Calculated properties

* trigonal NbSi3C4 [#156]: r2SCAN+rVV10 density of states within about 0.2 eV of the Fermi energy 0.295 states/eV per atom
* fcc Pb: GGA-PBEsol density of states within about 0.2 eV of the Fermi energy 0.491 states/eV per atom, mean carrier speed at the Fermi energy 14.29 10⁵ m/s
* tetragonal Fe2Co3Ni3 [#115], -2.4% biaxial strain in the (001) plane: revPBE density of states within about 0.2 eV of the Fermi energy 0.746 states/eV per atom, spin polarization around the Fermi energy -58.79 %, maximum local spin moment 2.845 Bohr magnetons
* BaTiGe [P4/nmm], -1.6% biaxial strain in the (001) plane: GGA-PBE density of states within about 0.2 eV of the Fermi energy 1.430 states/eV per atom, strain energy 3.942 meV atom⁻¹, direction-averaged in-plane stress σip (positive for tension) -1.145 GPa
* Pd5GaAs [P4/mmm], +0.5% uniaxial strain along [110]: GGA-PBEsol density of states within about 0.2 eV of the Fermi energy 0.126 states/eV per atom, strain energy 0.221 meV atom⁻¹, uniaxial tensile stress (negative in compression) 1.012 GPa
* fcc La [#225]: r²SCAN density of states within about 0.2 eV of the Fermi energy 1.808 states/eV per atom, mean carrier speed at the Fermi energy 4.152 10⁵ m/s, arithmetic mean of the Voigt and Reuss shear moduli 10.34 GPa, aggregate Young's modulus Y (VRH) 26.91 GPa, stiffness matrix element C11 30.85 GPa, stiffness matrix element C12 18.36 GPa [expt.: C11 34.5 GPa (fcc, single crystal, 298 K, metastable fcc phase), C12 20.4 GPa (fcc, single crystal, 298 K, metastable fcc phase); La (P63/mmc): Young's modulus 38.4 GPa (low reliability); La (α, hexagonal, P63/mmc): shear modulus 15 GPa]
* tetragonal Th2Ag [#140]: r2SCAN+D3(BJ)-ATM density of states within about 0.2 eV of the Fermi energy 1.178 states/eV per atom
* InTe-II: GGA-PBE density of states within about 0.2 eV of the Fermi energy 0.496 states/eV per atom, mean carrier speed at the Fermi energy 9.353 10⁵ m/s
* tetragonal Co2Ag [#139]: GGA-PBEsol density of states within about 0.2 eV of the Fermi energy 0.812 states/eV per atom, mean carrier speed at the Fermi energy 3.590 10⁵ m/s, spin polarization around the Fermi energy -60.37 %, maximum local spin moment 1.629 Bohr magnetons
* hexagonal TaNbC2 [#187], +0.8% biaxial strain in the (0001) plane: GGA-PBE density of states within about 0.2 eV of the Fermi energy 0.439 states/eV per atom, mean carrier speed at the Fermi energy 6.161 10⁵ m/s, strain energy 2.874 meV atom⁻¹, direction-averaged in-plane stress σip (positive for tension) 4.210 GPa
* orthorhombic Mn3Co3Ga2N2 [#47]: GGA-PBEsol density of states within about 0.2 eV of the Fermi energy 0.895 states/eV per atom, spin polarization around the Fermi energy -5.74 %, maximum local spin moment 1.190 Bohr magnetons
* hexagonal HfNb3C2N2 [#187]: GGA-PBE density of states within about 0.2 eV of the Fermi energy 0.347 states/eV per atom, arithmetic mean of the Voigt and Reuss shear moduli 142.4 GPa, aggregate Young's modulus Y (VRH) 366.6 GPa, stiffness matrix element C11 534.8 GPa, stiffness matrix element C12 174.2 GPa, stiffness matrix element C13 142.9 GPa
* monoclinic FeCo3B4 [#6], +0.5% uniaxial strain along [001]: GGA-PBE density of states within about 0.2 eV of the Fermi energy 0.504 states/eV per atom, spin polarization around the Fermi energy -46.01 %, maximum local spin moment 1.041 Bohr magnetons, strain energy 0.183 meV atom⁻¹, uniaxial tensile stress (negative in compression) 1.309 GPa
* orthorhombic SnGeSi [#44], +1.6% biaxial strain in the (100) plane: SCAN density of states within about 0.2 eV of the Fermi energy 0.085 states/eV per atom
* hexagonal NbMoN2 [#187], +2% biaxial strain in the (0001) plane: PW91 density of states within about 0.2 eV of the Fermi energy 0.483 states/eV per atom, mean carrier speed at the Fermi energy 3.716 10⁵ m/s, strain energy 16.80 meV atom⁻¹, direction-averaged in-plane stress σip (positive for tension) 12.35 GPa
* tetragonal Ti4H5 [#111], +3% biaxial strain in the (001) plane, other dimensions held: GGA-PBEsol density of states within about 0.2 eV of the Fermi energy 0.602 states/eV per atom, strain energy 12.95 meV atom⁻¹, direction-averaged in-plane stress σip (positive for tension) 7.573 GPa
* hexagonal Sc2AlP3 [#187]: optB88-vdW density of states within about 0.2 eV of the Fermi energy 0.177 states/eV per atom
* rhombohedral AlTa3 [#166]: GGA-PBEsol density of states within about 0.2 eV of the Fermi energy 0.837 states/eV per atom, mean carrier speed at the Fermi energy 4.421 10⁵ m/s
* rhombohedral Cd2SeTe [#166]: GGA-PBEsol density of states within about 0.2 eV of the Fermi energy 0.297 states/eV per atom, mean carrier speed at the Fermi energy 4.485 10⁵ m/s
* rocksalt NbC [#225], +0.75% biaxial strain in the (001) plane: GGA-PBE density of states within about 0.2 eV of the Fermi energy 0.377 states/eV per atom, mean carrier speed at the Fermi energy 7.938 10⁵ m/s, strain energy 2.382 meV atom⁻¹, direction-averaged in-plane stress σip (positive for tension) 5.357 GPa
* monoclinic PtNiGe [#6]: GGA-PBEsol density of states within about 0.2 eV of the Fermi energy 0.271 states/eV per atom
* tetragonal Th3Ge2 [#127], -2.25% biaxial strain in the (001) plane, other dimensions held: r2SCAN+SOC density of states within about 0.2 eV of the Fermi energy 0.779 states/eV per atom
* rhombohedral TiTa [#166]: SCAN density of states within about 0.2 eV of the Fermi energy 1.404 states/eV per atom, mean carrier speed at the Fermi energy 4.374 10⁵ m/s
* delta′-NbN [#194]: GGA-PBE density of states within about 0.2 eV of the Fermi energy 0.317 states/eV per atom, arithmetic mean of the Voigt and Reuss shear moduli 181.4 GPa, aggregate Young's modulus Y (VRH) 454.6 GPa, energy relative to the I41md phase 125.0 meV atom⁻¹, Voigt-Reuss-Hill Poisson ratio ν_VRH 0.253, vL (polycrystal) 8.210 km/s [expt.: NbN (hexagonal epsilon-NbN, P63/mmc): shear modulus 200.5 GPa (ceramic, 300 K, ultrasonic interferometry), Poisson's ratio 0.272 (ceramic, 300 K, ultrasonic interferometry), longitudinal speed of sound 8.77 km/s (ceramic, 300 K, ultrasonic interferometry); NbN (ε, hexagonal, P63/mmc): Young's modulus 480 GPa]
* SnZnTe2 [P4mm]: rev-vdW-DF2 density of states within about 0.2 eV of the Fermi energy 0.406 states/eV per atom, mean carrier speed at the Fermi energy 5.909 10⁵ m/s, stiffness matrix element C11 47.87 GPa, stiffness matrix element C12 70.65 GPa, stiffness matrix element C13 11.88 GPa, stiffness matrix element C33 23.99 GPa
* RuCoAl2 [I4/mmm], +2% uniaxial strain along [100]: revPBE (remark: doubtful) density of states within about 0.2 eV of the Fermi energy 0.507 states/eV per atom
* monoclinic Ca2Ag3Ga3 [#6]: DFT-LDA density of states within about 0.2 eV of the Fermi energy 0.481 states/eV per atom
* rhombohedral HfTi4N5 [#166], -2% biaxial strain in the (0001) plane: GGA-PBEsol density of states within about 0.2 eV of the Fermi energy 0.408 states/eV per atom, strain energy 13.31 meV atom⁻¹, direction-averaged in-plane stress σip (positive for tension) -11.07 GPa
* orthorhombic TiNbGe2Si2 [#22]: GGA-PBE density of states within about 0.2 eV of the Fermi energy 0.276 states/eV per atom
* BP [Fm-3m]: GGA-PBE density of states within about 0.2 eV of the Fermi energy 0.374 states/eV per atom, mean carrier speed at the Fermi energy 10.93 10⁵ m/s
* trigonal HfNbAlC [#164], -1.5% uniaxial strain along [0001]: r²SCAN density of states within about 0.2 eV of the Fermi energy 0.317 states/eV per atom, strain energy 2.773 meV atom⁻¹, uniaxial tensile stress (negative in compression) -3.797 GPa
* trigonal Mn2NCl [#156], on the lattice of Co2NCl: GGA-PBEsol density of states within about 0.2 eV of the Fermi energy 0.786 states/eV per atom, mean carrier speed at the Fermi energy 1.944 10⁵ m/s, spin polarization around the Fermi energy 60.70 %, maximum local spin moment 2.881 Bohr magnetons